Calculations on RuAg (space group R-3m) with PBEsol yield a theoretical band gap of 0.00 eV.

Calculations on beta-cristobalite SiO2 (space group Fd-3m, no. 227) (P = 4.5 GPa) with HSE06 yield a theoretical band gap of 7.20 eV. Experiment gives SiO2 (amorphous, fused silica) at ambient pressure a band gap of 9.0 eV (298 K).

Calculations on rhombohedral GaInSc2O6 (space group R3, no. 146) (+3% uniaxial deformation along [1-100]) with r2SCAN yield a theoretical band gap of 3.85 eV.

Calculations on SnMgO2 (space group P4mm) with r2SCAN yield a theoretical band gap of 2.08 eV.

Calculations on tetragonal LiInO (space group P4/mmm, no. 123) with revPBE+D3(BJ) yield a theoretical band gap of 0.00 eV.

Calculations on a sheet of HfSnS2Se2 (-2% uniaxial strain in its plane, at right angles to a shortest lattice vector) with r2SCAN (remark: doubtful: the gap is so narrow that the bands may be crossed or inverted) yield a theoretical band gap of 0.14 eV.

Calculations on tetragonal SnHfS4 (space group P-4m2, no. 115) (P = 3 GPa) with PBE yield a theoretical band gap of 0.00 eV.

With PBE, we obtain for Pb3SnTi2O9 (space group Cm) a theoretical band gap of 2.13 eV.

With rev-vdW-DF2, we obtain for Pt2S2SeTe (space group C2/m) (-1% uniaxial strain along [010]) a theoretical band gap of 0.00 eV.

With rev-vdW-DF2, we obtain for trigonal PbSi2C2Sn (space group P3m1, no. 156) (with the lattice vectors of GeSi2C2Sn) a theoretical band gap of 0.00 eV.

Calculations on tetragonal MgCd2S3 (space group I-4m2, no. 119) (with the lattice vectors of Cd2MgSe3) with HSE06@PBE yield a theoretical band gap of 2.28 eV.

Calculations on Ge4SSe3 (space group Cc) with HSE06@PBE yield a theoretical band gap of 1.18 eV. In the lab, GeS0.25Se0.75 (alloy, Pnma) shows a band gap of 1.27 eV (nanostructure, diffuse reflectance).